Calculated properties

| Crystal | Space group | System | measured | Theory | Remark | Maximum zone-center phonon frequency (no LO-TO splitting) [cm^-1] |
|---|---|---|---|---|---|---|
| SnHf$_2$Ca$_2$Cl$_5$ | Immm | - | - | PET-OMat-S (machine-learned potential) | without LO-TO splitting | 226 |
| Ga3AlAs4 | I-42m | +1.5% biaxial strain in the (100) plane | - | DFT-PBEsol | without LO-TO splitting | 349 |
| Al4TeSe2S | - | sheet, +4% uniaxial strain in its plane, at right angles to a shortest lattice vector | - | PBE+D3(BJ) | without LO-TO splitting | 457 |
| TiSiC$_2$ | R3m | - | - | DFT-PBE | without LO-TO splitting | 739 |
| RuFeTe2Se2 | P2/m | +1.5% biaxial strain in the (100) plane, other dimensions held | - | PET-OMat-S (machine-learned potential) | without LO-TO splitting | 268 |
| Cu2Te | Fm-3m | at 9 GPa | - | PET-OMat-S (machine-learned potential) | without LO-TO splitting | 159 |
| ScSbSe2Te | - | sheet, +2% biaxial strain in its plane | - | DFT (LDA) | without LO-TO splitting | 248 |
| Cu2WS4 | P-42m | - | - | PBE+D3(BJ) | without LO-TO splitting | 450 |
| BiTlCs$_2$F$_6$ | Fm$\bar{3}$m | - | - | DFT (LDA) | without LO-TO splitting | 470 |
| 2H-WSSe | P63mc | +3% shear strain between [1-100] and [11-20] | WSSe (P3m1): highest zone-centre phonon 422 cm⁻¹ (film, 1 layer, 10 K, Raman) | PET-MAD-S 1.6+D3(BJ) (machine-learned potential) | without LO-TO splitting | 414 |
| Ga$_4$Te$_2$SeS | P3m1 | - | - | PBE+D3(BJ) | without LO-TO splitting | 295 |
| TaVC$_2$ | P$\bar{6}$m2 | - | - | DFT-PBE | without LO-TO splitting | 769 |
| SnCuPd$_2$ | P3m1 | - | - | PET-OMat-S (machine-learned potential) | without LO-TO splitting | 215 |
| NbBiBa$_2$O$_6$ | P4/mmm | - | - | SevenNet-l3i5 (machine-learned potential) | without LO-TO splitting | 635 |
| ZrGeO$_4$ | I$\bar{4}$m2 | +4.5% (110) biaxial strain, out-of-plane dimension fixed | unstrained ZrGeO4 (I41/a): highest zone-centre phonon 802 cm⁻¹ (powder, Raman spectroscopy) | DFT (LDA) | without LO-TO splitting | 650 |
| B11 ZrAg | P4/nmm | - | - | MACE-MPA-0 (machine-learned potential) | doubtful: it relaxed to a cell whose proportions differ from the given one's by over 8%; without LO-TO splitting | 202 |